Simulation summary

| compound | space group | case | lab value | functional | result |
|---|---|---|---|---|---|
| InTaRh2 | #139 | - | - | r2SCAN | EFG tensor eigenvalue Vzz for In 2.96 ×10²¹ V/m²; asymmetry parameter of the electric field gradient at In 0.00; magnitude of e²qQ/h at the In site 55.2 MHz; highest-frequency In NQR line 9.20 MHz |
| PbLi2Rb2O4 | #12 | - | - | r2SCAN | cell volume per atom 14.4 Å³ per atom |
| Zn9Cu2Hf3 | #71 | - | - | r2SCAN | DOS at EF 0.41 per eV per atom |
| C4H12N2S2Zn | C2/c | - | - | r2SCAN+rVV10 | number of 2p electrons per nitrogen atom in filled states 4.1; normalized first moment of the occupied N 2p projected density of states about the VBM -5.67 eV; number of 1s electrons per hydrogen atom in filled states 0.6; normalized first moment of the occupied H 1s projected density of states about the VBM -5.92 eV; number of 3d electrons per zinc atom in filled states 10; normalized first moment of the occupied Zn 3d projected density of states about the VBM -5.40 eV |
| SrAu | Pnma | - | SrAu (P21/m): volume 29.10 Å³/atom (diffraction) | r2SCAN | cell volume per atom 29.4 Å³ per atom |
| Pd2IrCoLa8 | #10 | 193Ir Mössbauer spectrum | - | r2SCAN | isomeric shift of iridium referred to Ir metal 3.36 mm/s |
| Ag2CO3 | #159 | - | - | r2SCAN | bandgap pressure coefficient αP 12.6 meV/GPa; theoretical change in band gap per unit volumetric strain -0.66 eV; theoretical hydrostatic deformation potential of the lowest direct gap (dE/d ln V) -0.66 eV; inverse volume compressibility 52.2 GPa |
| RhRuY2Ge2 | #26 | - | - | r2SCAN | unscreened Drude plasma energy 2.35 eV; minimum unscreened ħω_p over polarizations 1.78 eV; lowest plasmon excitation energy 16.46 eV; fraction of incident sunlight absorbed by an opaque specimen 50 %; visible light transmission (VLT) through a 10 nm film 27 %; hyperbolic bandwidth 0.00 eV |